Calculated properties

| formula | symmetry | system | functional | remark | result | experiment |
|---|---|---|---|---|---|---|
| Heusler AuCuZn2 | Fm-3m | under uniaxial strain of -1% in the [111] direction | DFT (PBE) | doubtful | average transverse strain 0.367 % | - |
| ZrFeH2 | Cmmm | - | MACE-MPA-0 (machine-learned potential) | without LO-TO splitting | highest optical phonon frequency at Γ 1414 cm^-1 | - |
| La3ScO6 | P3m1 | - | PBE0 | - | computed smallest direct gap 5.864 eV | - |
| TiMoN2 | P3m1 | - | DFT (PBEsol) | doubtful: it includes the strain energy of another functional's geometry | E_rel (reference: P-6m2 ordering, 12% unlike pairs) 0.667 meV atom⁻¹ | - |
| HfZrTi2Si8 | Cm | under biaxial strain of +2.4% in the (001) plane, other dimensions fixed | DFT (PBE) | - | computed bandgap energy 0.00 eV | - |
| SrPbTi2O6 | P4/mmm | - | DFT (PBE) | - | mean atomic volume 12.3 Å³ per atom | - |
| Co3NiSi8 | R-3m | under uniaxial strain of -1% in the [11-20] direction | DFT-LDA | - | DOS within ~0.4 eV of EF 0.280 states/eV per atom | - |
| glaserite K3NaS2O8 | - | at 5 GPa | DFT (PBEsol) | - | lattice parameter a 5.465 angstrom; unit-cell edge length c 7.050 angstrom; mass density 3.027 g cm⁻³; mean nearest-neighbour (NN) spacing 1.770 angstrom; shortest K–neighbor distance in the first coordination shell 2.492 angstrom; longest K–neighbour distance in the first coordination sphere 2.747 angstrom | K3NaS2O8 (glaserite, P-3m1) at ambient pressure: density 2.697 g/cm³; K3NaS2O8 (P-3m1) at ambient pressure: a = 5.67, c = 7.34 Å |
| ScCu2InO4 | P-3m1 | - | r2SCAN meta-GGA | - | lowest zone-center optical phonon frequency (negative if imaginary) 45.85 cm^-1 | - |
| Li2InSb | P4/mmm | - | PET-OMat-S (machine-learned potential) | without LO-TO splitting | highest optical phonon frequency at Γ 279 cm^-1 | - |
| CuHgSBr | Pmma | - | DFT-LDA | - | effective mass of electrons 0.34 m0 | - |
| MnNiF4 | Cmmm | - | DFT (PBEsol) | not the ground state | formation energy from the elements -1.92 eV/atom | - |
| NiCuAl | I4mm | under biaxial strain of -2% in the (100) plane | DFT (PBEsol) | - | unit-cell edge length c 8.109 angstrom; mass density 7.076 g cm⁻³; mean nearest-neighbour (NN) spacing 2.458 angstrom; shortest Cu–neighbor distance in the first coordination shell 2.494 angstrom; longest Cu–neighbour distance in the first coordination sphere 3.030 angstrom | - |
| Sr2BiTaO6 | Pmm2 | - | rev-vdW-DF2 | doubtful | orientationally averaged effective hole mass (harmonic average) 1.160 m0 | - |
| TiPS3 | - | ultrathin sheet | DFT (PBEsol) | doubtful | DOS at the Fermi level 0.603 states/eV per atom; spin polarization near the Fermi level 42.85 %; largest local magnetic moment (spin contribution) 0.416 Bohr magnetons | - |
| Rb2Sn2O5 | P4/mmm | - | DFT (PBE) | doubtful: it includes the strain energy of another functional's geometry | formation energy from the elements -1.43 eV/atom | - |
| ScAl3N4 | Pm | - | DFT (PBE) | - | computed smallest direct gap 3.748 eV | - |
| SnSiO4 | I41md | +2.4% biaxial strain in the (001) plane | r2SCAN+rVV10 | - | orientationally averaged effective hole mass (harmonic average) 1.521 m0 | - |
| Hf4TiC2N3 | R3m | under uniaxial strain of -0.75% in the [0001] direction | r2SCAN meta-GGA | - | DOS within ~0.2 eV of EF 0.243 states/eV per atom; strain energy per atom 0.910 meV atom⁻¹; uniaxial stress (tension positive) -3.406 GPa | - |
| Mn6AgAlC2 | P4/mmm | - | r2SCAN meta-GGA | - | net magnetic moment μ 1.95 Bohr magnetons per atom | - |
| boron nitride (BN) | P-6m2 | under biaxial strain of +4.5% in the (0001) plane | GFN1-xTB (tight binding) | - | lowest zone-center optical phonon frequency (negative if imaginary) 16.33 cm^-1 | - |
| CrNiF4 | Cmmm | - | DFT (PBEsol) | not the ground state; doubtful | largest local magnetic moment (spin contribution) 2.768 Bohr magnetons | - |
| HfSiS | P4/nmm | - | PBE+D3(BJ) | - | mass density 8.121 g cm⁻³; mean nearest-neighbour (NN) spacing 2.579 angstrom; lattice parameter a 3.502 angstrom; unit-cell edge length c 7.958 angstrom; S-site bond length averaged over the 4 nearest neighbours 2.630 angstrom | a = 3.52, c = 8 Å (tetragonal PbFCl type) |
| Mg2TlCd | F-43m | - | r2SCAN meta-GGA | - | computed bandgap energy 0.00 eV | - |
| 1T-hafnium disulfide | - | under biaxial strain of +0.8% in the (0001) plane | HSE06@PBE | - | computed bandgap energy 1.81 eV | unstrained HfS2 (1T octahedral layered, P-3m1): band gap 1.96 eV |
| TaSiC2 | P3m1 | P3m1-ordered, unlike-pair fraction 38% | DFT (PBEsol) | - | formation energy from the elements 0.05 eV/atom | - |
| brucite-type H2CoO2 | - | under biaxial strain of -1.5% in the (0001) plane, other dimensions fixed | LDA+U | - | spin polarization near the Fermi level -100 %; largest local magnetic moment (spin contribution) 2.652 Bohr magnetons | - |
| ZrSn3S8 | R-3m | under uniaxial strain of -0.8% in the [0001] direction | PET-OMat-S (machine-learned potential) | without LO-TO splitting | highest optical phonon frequency at Γ 310 cm^-1 | - |
| NaLaZr2O6 | Imm2 | - | r2SCAN meta-GGA | - | mean atomic volume 13.5 Å³ per atom | - |
| NiAg2Cu4 | I4mm | -1.5% biaxial strain in the (001) plane | DFT (PBEsol) | - | mean atomic volume 12.7 Å³ per atom | - |
| SrBaHf2O6 | P4/mmm | same cell size and shape as SrPbHf2O6 | DFT (PBEsol) | - | elastic constant C33 387.9 GPa; elastic constant C44 88.85 GPa; νH 0.254; vL (polycrystal) 6.416 km s⁻¹; aggregate shear-wave velocity VS 3.685 km s⁻¹; θD from elastic constants 508.1 K | - |
| NbNi4 | I4/m | - | DFT (PBE) | - | mean atomic volume 12.2 Å³ per atom | - |